DFT results

willemite-II Si3N4 (I-43d), at 15 GPa | DFT (LDA) | calculated VBM–CBM gap: 4.05 eV [experiment: Si3N4 (amorphous) at ambient pressure: band gap = 5.0 eV (approximate value)]
Hf1 Mo1 Si6 Ta1 (P2), (100) in-plane biaxial strain of +3.6% | AM05 | calculated VBM–CBM gap: 0.00 eV
lithium hafnate (Li$_{2}$HfO$_{3}$) (C2/c) | DFT-HSE06 | calculated VBM–CBM gap: 6.04 eV
ZnCd$_{3}$O$_{4}$ (P-43m), +1.5% uniaxial strain along [001] | DFT-PBE | calculated VBM–CBM gap: 0.00 eV [experiment: unstrained ZnCd3O4 (alloy, Fm-3m): optical gap = 2.8 eV]
ZnSn$_{3}$O$_{4}$ (I4mm) | HSE06@PBE | calculated VBM–CBM gap: 1.89 eV
hafnium silicate (HfSiO$_{4}$) (F-43m) | HSEsol | calculated VBM–CBM gap: 6.41 eV [experiment: HfSiO4 (amorphous): band gap = 6.0 eV]
WMo$_{3}$S$_{8}$ (P-6m2), +1% biaxial strain in the (0001) plane | DFT-r2SCAN | calculated VBM–CBM gap: 0.86 eV
MgAl$_{2}$CGe (P3m1), +2.4% uniaxial strain along [0001] | WC | calculated VBM–CBM gap: 0.00 eV
CuAlNF (P3m1) | HSEsol | calculated VBM–CBM gap: 2.24 eV
PbSiGe$_{2}$ (P3m1), at 3 GPa | DFT-PBEsol | calculated VBM–CBM gap: 0.00 eV
AgCu$_{3}$Ni$_{2}$Sn$_{2}$ (R3m), at 5 GPa | DFT-PBE | calculated VBM–CBM gap: 0.00 eV
rutile VO2 (P42/mnm) | HSE03 | calculated VBM–CBM gap: 0.00 eV [experiment: VO2 (P21/c): band gap = 0.6 eV (298 K)]
Mo2 Re1 S8 W1 (Imm2), (010) in-plane biaxial strain of +1.6% | rev-vdW-DF2 | calculated VBM–CBM gap: 0.00 eV
HfSiC$_{2}$ (P6$_{3}$mc), +3% uniaxial strain along [11-20] | HSE06@PBE | calculated VBM–CBM gap: 2.05 eV
SnPtS$_{4}$ (P3m1), -0.8% uniaxial strain along [11-20] | HSE06@PBE | calculated VBM–CBM gap: 1.39 eV
Hf3SnO8 (Amm2) | HSE06@PBE | calculated VBM–CBM gap: 4.66 eV